SrHfSe₃ (strontium hafnium selenide) (space group I4/mcm, tetragonal) by GGA-PBEsol -> volume 26.0 Å³/atom
Na2PbBr4 (space group C2/m) by r²SCAN -> volume 31.9 Å³/atom
RbVSiO4 (space group Pna21) by PBE+U -> volume 17.4 Å³/atom
ordered Ta₀.₇₅Nb₀.₂₅Ru (space group I4/mmm, tetragonal), -1.6% uniaxial deformation along [110] by GGA-PBEsol -> volume 15.4 Å³/atom
C2N2 (space group Pbca), -2% biaxial strain in the (001) plane by HSE06+D3 -> volume 17.1 Å³/atom
thiourea (CH₄N₂S) (space group Pnma, orthorhombic), at a pressure of 4.5 GPa by PET-OMAD-S+D3(BJ) (machine-learned potential) -> volume 8.1 Å³/atom; vs measured: CH4N2S (Pnma) at ambient pressure: volume = 11.27 Å³/atom (diffraction)
Ga₂GeN (space group P6₃/mmc, hexagonal) by OFR2 -> volume 13.8 Å³/atom
AsC₂Mn₄Si (space group P-6m2, hexagonal) by PET-OMat-S (machine-learned potential) (remark: not the ground state) -> volume 11.1 Å³/atom
CuIn2AsSe2 (space group I-4m2) by r²SCAN -> volume 25.9 Å³/atom
CrPd₂ (space group Fmmm, orthorhombic) by rSCAN -> volume 14.5 Å³/atom
C₂H₃AuClN (space group P2₁/m, monoclinic), at a pressure of 2 GPa by rVV10 -> volume 12.5 Å³/atom
Br₃GeH (space group P6₃, hexagonal) by MACE-MPA-0+D3(BJ) (machine-learned potential) -> volume 30.6 Å³/atom
AuGdOSe (space group P4/nmm, tetragonal) by PBEsol+U -> volume 18.0 Å³/atom
As₆BiK₃Se₁₂ (space group P-3, trigonal), +2% uniaxial deformation along [1-100] by GGA-PBEsol -> volume 28.1 Å³/atom
monoclinic bismuth oxide, +1.5% (001) biaxial strain by SevenNet-l3i5 (machine-learned potential) -> volume 17.5 Å³/atom; vs measured: unstrained Bi2O3 (P21/c): volume = 16.51 Å³/atom (diffraction)
ordered BeSiP₁.₅Sb₀.₅ (space group C2, monoclinic) by SCAN+rVV10 -> volume 18.2 Å³/atom
AsAuSe (space group P2₁/m, monoclinic), at a pressure of 1.5 GPa by PET-OMat-S (machine-learned potential) -> volume 20.7 Å³/atom
AuCu₂Hg (space group I-4m2, tetragonal) by BEEF-vdW -> volume 16.6 Å³/atom
MgSb₂Sn₂ (space group R-3m, rhombohedral) by PET-MAD-S 1.6 (machine-learned potential) -> volume 28.5 Å³/atom
PdPt₂Se₆ (space group P-31m, trigonal), ordering with P-31m symmetry, 67% of pairs unlike by rVV10 -> volume 21.6 Å³/atom
HfNbSnTi (space group P4mm, tetragonal), +1.6% (001) biaxial strain by PBEsol+SOC -> volume 19.2 Å³/atom
Ca3RhCu (space group P21/m), +1.6% biaxial strain in the (100) plane by GGA-PBEsol -> volume 24.0 Å³/atom
Al₄NiPtRu₂ (space group P4mm, tetragonal) by r²SCAN -> volume 13.2 Å³/atom
Pt₃S₅Se₅Ti₂ (space group P3m1, trigonal) by GFN1-xTB (tight binding) (remark: doubtful: it relaxed to a cell whose proportions differ from the given one's by over 8%) -> volume 17.6 Å³/atom